DFT results

TaAg3 in #187 was studied in PBEsol, where its volume equals 16.9 A^3/atom.
Within HSE06, MoCr7 in I4/mmm (at 6 GPa) is found to have an average DOS within approximately ±0.2 eV of the Fermi level of 0.342 states/eV per atom, an arithmetic mean of the Voigt and Reuss shear moduli of 164.1 GPa, an aggregate Young's modulus Y (VRH) of 419.4 GPa, a c11 of 521.2 GPa, a c12 of 258.6 GPa and a c13 of 160.0 GPa.
ilmenite NiTiO3 in R-3 (-2% uniaxial strain along [0001]) was studied in PBEsol, where its magnetic moment equals 0.40 μB/atom. In experiments on unstrained NiTiO3 (R-3), the saturation moment per atom is 0.446 μB (in a saturating field, 1.5 K, pulsed-field magnetisation).
Within AM05, TaPd2In in #123 (in the unit cell of ZrPd2In) is found to have a calculated band gap of 0.00 eV.
Within r2SCAN, AgCd2GaS4 in #6 is found to have a ΔHf of -0.63 eV/atom.
Within mBEEF, CuSiO3 in #161 is found to have a ΔHf of -1.77 eV/atom.
Sb2Se3 in R-3c was studied in r2SCAN, where its cell parameter a equals 7.477 angstrom, its c equals 19.13 angstrom, its density equals 5.167 g/cm³ and its mean nearest-neighbor separation equals 2.749 angstrom. In the lab, Sb2Se3 (orthorhombic, Pnma) shows a density of 5.89 g/cm³ (single crystal, 293 K).
TaPd in #129 was studied in LDA+SOC, where its average DOS within approximately ±0.2 eV of the Fermi level equals 0.566 states/eV per atom, its ⟨vF⟩ equals 4.363 10⁵ m/s, its arithmetic mean of the Voigt and Reuss shear moduli equals 69.89 GPa, its aggregate Young's modulus Y (VRH) equals 191.2 GPa, its c11 equals 285.0 GPa and its c12 equals 256.1 GPa.
Within MACE-MPA-0 (machine-learned potential), Mg2Be2Zn3S7 in #8 is found to have a B0 of 70 GPa.
ordered CuBS1.5Se0.5 in #7 was studied in PET-OMAD-S (machine-learned potential), where its B0 equals 115 GPa.
AgGaTe2 in #122 was studied in HSE06, where its ΔHf equals -0.40 eV/atom. Experimentally, AgGaTe2 (I-42d) has a formation enthalpy of -119.6 kJ/mol (298 K, EMF).
TaTi3C2Ge2 in #25 (under uniaxial strain of -0.8% in the [001] direction) was studied in PET-OMAD-S (machine-learned potential), where its volume equals 13.9 A^3/atom.
Within r2SCAN, RbV2S2O in #123 (in the unit cell of CsV2S2O) is found to have a mean nearest-neighbor separation of 2.435 angstrom and a mean distance between the rubidium site and the 22 closest atoms of 3.914 angstrom.
Within PBEsol, Y4S3O4 in #38 (under 1.5 GPa) is found to have a calculated band gap of 1.99 eV.
Sn2CrTe2F2 in P-4m2 (+4.5% biaxial strain in the (001) plane) was studied in r2SCAN (remark: not the ground state), where its average DOS within approximately ±0.4 eV of the Fermi level equals 0.527 states/eV per atom, its largest atomic spin magnetic moment equals 3.814 μ_B, its E(ε) − E(0) equals 18.47 meV/atom and its avg. in-plane stress (+ = tension) equals 2.603 GPa.
Within PET-MAD-S 1.6+D3(BJ) (machine-learned potential), AsAt3 in #148 is found to have a frequency of the lowest Γ-point optical mode (negative values denote imaginary frequencies) of 26.99 cm⁻¹.
Within MACE-MPA-0 (machine-learned potential), YCoGe in #194 is found to have a B0 of 90 GPa.
Cu2Sb2O2SSe in #99 was studied in rev-vdW-DF2, where its ΔHf equals -0.73 eV/atom.
Within r2SCAN, NaCuIn2Se4 in #5 is found to have an optical transition energy (median) of 4.265 eV and an energy per atom referenced to the I-42m atomic arrangement of -4.315 meV/atom.
Within HSE06, NbRuCoAl in F-43m is found to have a magnetic moment of 0.25 μB/atom.
Sc4Ir3 in #166 was studied in PBEsol, where its volume equals 18.2 A^3/atom.
K2CaMn2Te4 in Cm was studied in PBEsol+DMFT, where its largest long-lived d-shell local moment in the paramagnetic state equals 4.783 μ_B and its max. d-shell μ_inst equals 4.806 μ_B.
Within PBEsol, CrPd2Zn6 in #12 is found to have a ΔHf of -0.16 eV/atom.
Ba3ScMn2O9 in #164 was studied in TM (remark: doubtful: it includes the strain energy of another functional's geometry), where its ΔHf equals -2.64 eV/atom.